Calculated properties

PbPd₂Y₂ [P4/mbm, no. 127]; r²SCAN; lattice constant a 7.785 Å; lattice constant c 3.714 Å [measured: a = 7.726, c = 3.678 Å (diffraction)]
Al₂CS [R3m, no. 160], (112̄0) surface, 8.5 Å thick film; PET-MAD-S 1.6 (machine-learned potential); surface energy 1.1 J/m²
HfS2, sheet; r²SCAN; electron affinity 5.0 eV
CdHg2ZnTe4 [Pmm2], As substituting for Te (next to 2 Hg and 2 Zn), 12.5% As; GGA-PBE; lattice constant a 4.512 Å; lattice constant b 9.110 Å; lattice constant c 6.530 Å; mean distance from the doped site to its 4 nearest neighbours 2.546 Å; change in volume per atom -3.462 %
BiLiSeTe [Pmn2₁, no. 31], (100) surface, 8.9 Å thick film; HSE06@PBE; ionization potential 5.4 eV
BaCd2Sb2 [P-3m1], (10-11) surface, 3.7 Å film; DFT-LDA; ionization potential 3.9 eV
SnCu₃ [P6₃/mmc, no. 194], (0001) surface, 8.5 Å thick film; r²SCAN (remark: doubtful); work function 4.6 eV
NbTaAsP [Imm2, no. 44]; PET-OMat-S (machine-learned potential); lowest optical phonon at the zone centre (negative if imaginary) 135.0 cm⁻¹
Al₂O₃ (alumina) [R3m, no. 160], zinc incorporated on the aluminum sublattice (Zn_Al) (6-fold site), substituted fraction x = 1/14; DFT-LDA (remark: doubtful: it includes the strain energy of another functional's geometry); substitution energy 5.5 eV
GaAl₂Li₃O₆ [C2/m, no. 12]; GGA-PBEsol; formation energy -2.6 eV per atom
TlSe (thallium monoselenide) [I4/mcm, no. 140], (101) surface, 10.3 Å thick film; GGA-PBEsol; ionization potential 4.9 eV
In2GaAlN4 [Pm]; GGA-PBEsol; density 6.094 g/cm³; mean distance to the nearest neighbour 1.973 Å; lattice constant a 5.414 Å; lattice constant b 3.316 Å; lattice constant c 5.804 Å; β of the conventional cell 90.06 °
MnCdTe₂ [P3̄m1, no. 164]; revPBE; net magnetic moment 1.2 μB per atom
AgAl₃ [Pm3̄m, no. 221], (111) surface, 14.1 Å thick film; RPBE+D3 (remark: doubtful: it includes the strain energy of another functional's geometry); surface energy 0.9 J/m²
RuWO5 [Pmma]; RPBE; density of states within about 0.4 eV of the Fermi level 0.199 states/eV per atom
orthorhombic barium titanate, neutral vacancy on the oxygen sublattice (V_O) (next to 2 Ti), 30 atoms/cell; GGA-PBEsol (remark: doubtful); net spin moment of the cell 0.215 μB; largest spin moment on one atom 0.040 μB
ZrNb2CN2 [Immm], (010) surface, 6.7 Å film; GGA-PBEsol; surface energy 1.5 J/m²
TiTa₂C₃ [P3̄m1, no. 164], boron incorporated on the carbon sublattice (B_C) (next to 3 Ta and 3 Ti), substituted fraction x = 1/12; GGA-PBE; lattice constant a 3.148 Å; lattice constant c 7.684 Å; mean distance from the doped site to its 6 nearest neighbours 2.235 Å; change in volume per atom 0.739 %
Fe₄SbAs [P4mm, no. 99]; rSCAN; density of states within about 0.4 eV of the Fermi level 0.682 states/eV per atom; spin polarisation near the Fermi level -38.82 %; largest spin moment on one atom 2.740 μB
Sn₂GeSe₆ [C2/m, no. 12]; SevenNet-0+D3(BJ) (machine-learned potential); bulk modulus 24 GPa
B₂O₃ (boron oxide) [R3̄c, no. 167], free-standing 2D crystal, 2 layers thick; DFT-LDA; hole mass (harmonic mean over directions) 1.253 m_e
calcite-type vanadium borate [R3̄c, no. 167], hafnium incorporated on the vanadium sublattice (Hf_V), substituted fraction x = 1/8; GGA-PBEsol; density of states within about 0.4 eV of the Fermi level 0.395 states/eV per atom; spin polarisation near the Fermi level 100 %; net spin moment of the cell 15 μB; largest spin moment on one atom 2.051 μB
TiZrGe₂ [R3̄m, no. 166], (112̄0) surface, 7.6 Å thick film; revPBE (remark: doubtful: it includes the strain energy of another functional's geometry); surface energy 1.6 J/m²
Al6As5P [P31m], (10-10) surface, 12.1 Å film; GGA-PBE; ionization potential 5.4 eV